[PBEsol0] r-BN (R3m): calculated energy gap = 6.04 eV [experiment: optical gap = 5.95 eV (3-layer polytype, 8 K, micro-photoluminescence)]
[revPBE] NiPt2 (Fm-3m, #225): DOS within ~0.2 eV of EF = 1.180 states/eV per atom, near-EF spin polarization = -47.79 %, largest local magnetic moment (spin contribution) = 0.970 μB
[PET-MAD-S 1.6 (machine-learned potential)] half-Heusler yttrium palladium bismuthide, +3% uniaxial deformation along [110] (remark: without LO-TO splitting): highest optical phonon frequency at Γ = 157 cm⁻¹
[DFT (PBE)] B2 IrAl, at 8 gigapascals (remark: doubtful): DOS within ~0.2 eV of EF = 0.259 states/eV per atom, Fermi velocity averaged over the Fermi surface = 4.656 10⁵ m/s
[DFT (PBE)] Ga4P3Sb (Amm2, #38): volume per atom = 23.2 Å^3/atom
[PET-MAD-S 1.6+D3(BJ) (machine-learned potential)] ScSbSe2Te (P2/m) (remark: without LO-TO splitting): highest optical phonon frequency at Γ = 258 cm⁻¹
[DFT (PBEsol)] PbZnO2 (P4/nmm, #129), +1% isotropic strain within the (001) plane: wavenumber of the lowest-lying optical phonon at the Brillouin zone centre (negative if imaginary) = -94.02 cm⁻¹
[MACE-MPA-0 (machine-learned potential)] PbSi5 (P3m1, #156), -2.4% uniaxial deformation along [0001]: volume per atom = 23.2 Å^3/atom
[DFT (PBE)] rock-salt cadmium sulfide (Fm-3m, #225): volume per atom = 20.6 Å^3/atom [experiment: CdS (F-43m): volume = 24.81 Å³/atom (diffraction)]
[GFN1-xTB (tight binding)] B2NP (P-6m2, #187) (remark: doubtful: it relaxed to a cell whose proportions differ from the given one's by over 8%): volume per atom = 11.7 Å^3/atom
[MACE-MPA-0 (machine-learned potential)] SrPd2Ga2 (I4/mmm): K0 = 58 GPa
[SevenNet-0 (machine-learned potential)] FeNiTi2O6 (R3, #146), -1% isotropic strain within the (0001) plane: strain energy Es = 1.665 meV per atom, half-trace of the in-plane stress tensor (compression negative) = -2.503 GPa
[PET-OMat-S (machine-learned potential)] Ga5P3As2 (R3m, #160): G_Hill = 44.27 GPa, Hill-averaged Young's modulus = 109.1 GPa, Voigt-Reuss-Hill Poisson ratio ν_VRH = 0.232, HV (empirical estimate) = 6.684 GPa, aggregate compressional wave velocity VP = 5.332 km s⁻¹, polycrystalline transverse sound velocity = 3.149 km s⁻¹
[PBEsol+D3(BJ)] Be2SnSe6O, 2D sheet (remark: doubtful: it includes the strain energy of another functional's geometry): ΔHf = -0.12 eV atom⁻¹
[DFT (PBEsol)] Al5PAs4 (I-4, #82), -3% isotropic strain within the (001) plane: volume per atom = 21.7 Å^3/atom
[AM05] RuNbN2 (P4/mmm), at 3 GPa: DOS within ~0.2 eV of EF = 0.551 states/eV per atom, Fermi velocity averaged over the Fermi surface = 3.968 10⁵ m/s
[PET-MAD-S 1.6 (machine-learned potential)] B3P2Sb (Imm2, #44): volume per atom = 13.5 Å^3/atom
[DFT (PBE)] Zr2TiPtSi4 (Pm, #6), +2% isotropic strain within the (001) plane: calculated energy gap = 0.00 eV
[DFT (LDA)] silver nitrite (AgNO2) (Imm2, #44), +1.2% uniaxial deformation along [100]: electron effective mass m* = 1.42 m0
[DFT (PBEsol)] ZrTi5N4O6 (Cm, #8): directionally averaged hole effective mass (harmonic mean) = 0.854 m0
[MACE-MPA-0 (machine-learned potential)] LuTiSO6 (P312, #149): wavenumber of the lowest-lying optical phonon at the Brillouin zone centre (negative if imaginary) = 126.8 cm⁻¹
[DFT (r2SCAN)] Ga3AlN2As2 (P-4m2, #115): calculated min. direct gap = 0.334 eV
[DFT (PBEsol)] Si2GeO6 (C222, #21), biaxially strained by -2.4% in the (001) plane, cell otherwise fixed (remark: doubtful): strain energy Es = 13.88 meV per atom
[DFT (PBE)] GeFe2O4 (I-42m, #121) (remark: not the ground state): crystallographic density Dx = 4.416 g/cm3, average distance from each atom to its closest neighbor = 1.851 angstrom, unit cell dimension a = 5.292 angstrom, c-axis lattice parameter = 6.668 angstrom, average distance from the Fe site to its 4 nearest neighbors = 2.023 angstrom [experiment: GeFe2O4 (spinel, Fd-3m): density = 5.51 g/cm³ (X-ray density, natural brunogeierite)]